Calculated properties

r2SCAN+rVV10 run on monoclinic TiWZr2Te8 (C2/m), -3% biaxial strain parallel to (100) finished: volume = 27.3 Å³/atom
r²SCAN run on palmierite-type Nb2Ba3O8 (R-3m), +0.5% biaxial strain parallel to (0001) finished: volume = 17.5 Å³/atom; vs experimental value: unstrained Nb2Ba3O8 (R-3m): volume = 17.29 Å³/atom (diffraction)
SevenNet-l3i5 (machine-learned potential) run on rhombohedral Mn3Co4 (R-3m) finished: volume = 10.5 Å³/atom
r²SCAN run on Nb4Pd4Si3Ge (Pm), -2.4% uniaxial strain along [010] finished: volume = 15.2 Å³/atom
r²SCAN run on triclinic HgCu2SiS2TeSe (P1) finished: volume = 22.1 Å³/atom
PBEsol+D3 run on BaCaNH (P63mc) finished: volume = 18.6 Å³/atom
MACE-MPA-0 (machine-learned potential) run on monoclinic Cu6Co (C2/m) finished: volume = 11.9 Å³/atom
EAM (force field) run on triclinic Al3AgCu3 (P1), P1 ordering, 42% unlike pairs finished: volume = 15.0 Å³/atom
PET-OMAD-S (machine-learned potential) run on rhombohedral ZnPd2Y (R-3m) finished: volume = 18.0 Å³/atom
r²SCAN run on rhombohedral AcKCl4 (R-3m) finished: volume = 31.7 Å³/atom
r²SCAN run on Pb2SeTe (P3m1) finished: volume = 40.2 Å³/atom
PET-OMAD-S (machine-learned potential) run on rhombohedral Cd4SnS3Se2 (R3m) finished: volume = 27.4 Å³/atom
LDA run on trigonal Zn2TlCsP2 (P-3m1) finished: volume = 23.9 Å³/atom
optPBE-vdW run on monoclinic Al8Pt4IrNi (P2/m) finished: volume = 15.4 Å³/atom
r²SCAN run on orthorhombic La2LiO3H (Immm) finished: volume = 12.4 Å³/atom
PET-MAD-S 1.6+D3(BJ) (machine-learned potential) run on laitakarite (Bi4Se3) (R-3m), +2.4% uniaxial strain along [11-20] finished: volume = 30.8 Å³/atom; vs experimental value: unstrained Bi4Se3 (R-3m): volume = 30.08 Å³/atom (diffraction)
MACE-MPA-0 (machine-learned potential) run on orthorhombic Co5Ti3 (Cmmm) finished: volume = 12.3 Å³/atom
MACE-MPA-0 (machine-learned potential) run on orthorhombic AuNaO2 (Cmcm) finished: volume = 15.9 Å³/atom
r2SCAN-L run on cubic Laves phase Co2Zr, +1.5% biaxial strain parallel to (001) finished: volume = 13.7 Å³/atom; vs experimental value: unstrained Co2Zr (Fd-3m): volume = 13.89 Å³/atom (diffraction)
PBEsol run on monoclinic FeAlNa2O4 (P2/m) finished: volume = 10.0 Å³/atom
r²SCAN run on trigonal AlAu6La2 (P-3m1) finished: volume = 21.7 Å³/atom
PBEsol run on CoPt3 (C2/m), spins parallel finished: volume = 14.1 Å³/atom; vs experimental value: CoPt3 (Pm-3m): volume = 14.06 Å³/atom (diffraction)
r²SCAN run on monoclinic ScYTe4 (C2/c) finished: volume = 29.7 Å³/atom
r²SCAN run on tetragonal Ti2ScBaO6 (P4/mmm) finished: volume = 11.9 Å³/atom